Calculated properties

[HSE06] LaNi2SbN (Cmcm): theoretical electronic band gap = 0.00 eV
[HSE06] OsIn3 (#136): theoretical electronic band gap = 0.84 eV
[HSE06] ordered InP0.5Sb0.5 (#11): theoretical electronic band gap = 0.00 eV
[OFR2] Ba2La2CoTe2O12 (#148): theoretical electronic band gap = 1.25 eV
[BEEF-vdW] RuCuAl2 (Fm-3m): theoretical electronic band gap = 0.00 eV
[LDA] NiCl2 (#186), sheet, 1 monolayer: theoretical electronic band gap = 0.77 eV; vs expt.: bulk NiCl2 (R-3m): band gap 4.7 eV
[HSE06] Y4ZnGa3 (#44): theoretical electronic band gap = 0.00 eV
[HSE06] Zr2NbAg (P4/mmm), (110) surface, 9.6 Å film: theoretical electronic band gap = 0.00 eV
[r2SCAN] YCu2Si2 (#69): theoretical electronic band gap = 0.00 eV
[HSE06+D3] Sn2PtS6 (#12), sheet, 2L: theoretical electronic band gap = 2.43 eV
[HSE06] (100)-oriented Mg3MnO4 surface (#139), 10.6 Å thick film (remark: not the ground state): theoretical electronic band gap = 1.62 eV
[PBEsol] (10-10)-oriented ZrAgAl surface (#189), 5.9 Å thick film: theoretical electronic band gap = 0.00 eV
[LDA] RhNi3Si2 (#26): theoretical electronic band gap = 0.00 eV
[HSE06] (110)-oriented MgCN2 surface (#122), 12.6 Å thick film (remark: doubtful: the cells may differ in a second way, such as a distortion that only some of them made, so their differences needn't come from the stated change): theoretical electronic band gap = 5.35 eV
[HISS] (010)-oriented BeZn3SeTe3 surface (#8), 8.3 Å thick film: theoretical electronic band gap = 3.24 eV
[HSEsol] Sc6GeSe2S3 (C2/m), (010) surface, 5.6 Å film: theoretical electronic band gap = 0.00 eV
[HSE06] (10-11)-oriented Ni2AuSn4 surface (#166), 10.9 Å thick film: theoretical electronic band gap = 0.00 eV
[HSE06] Ca3Bi3As2PSeS2 (#1): theoretical electronic band gap = 1.44 eV
[r2SCAN] Y2ScHf3Ir6 (#71): theoretical electronic band gap = 0.00 eV
[r2SCAN] BaCuSi (#198): theoretical electronic band gap = 0.00 eV
[r2SCAN] (001)-oriented BaAu2SiSe4 surface (#23), 4.1 Å thick film: theoretical electronic band gap = 2.36 eV
[HSE06] Sn4SbAs2 (#121): theoretical electronic band gap = 0.00 eV
[vdW-DF2] BiSF (#62): theoretical electronic band gap = 1.86 eV
[HSE06] (100)-oriented FrAgF5 surface (#12), 8.9 Å thick film: theoretical electronic band gap = 0.00 eV
[HSE06] (010)-oriented Mg8Au3Bi2 surface (#65), 14.6 Å thick film: theoretical electronic band gap = 0.00 eV
[HSE06] (110)-oriented La4GeP2 surface (#63), 8.1 Å thick film: theoretical electronic band gap = 0.00 eV
[r2SCAN] Sr2Ca (#139): theoretical electronic band gap = 0.00 eV
[HSE06] SrCu (R-3m), (11-20) surface, 8.5 Å film: theoretical electronic band gap = 0.00 eV
[r2SCAN+D3(BJ)] OsOF3 (#63), sheet, 1 monolayer: theoretical electronic band gap = 0.00 eV
[HISS] full-Heusler TiRu2Si: theoretical electronic band gap = 1.04 eV; vs expt.: band gap 0.24 eV (polycrystal)
[HSE06+D3] ordered AuAsSe0.75S0.25 (#1): theoretical electronic band gap = 0.86 eV
[HSE06] (11-20)-oriented Ni3CuAl3 surface (#160), 6.7 Å thick film: theoretical electronic band gap = 0.00 eV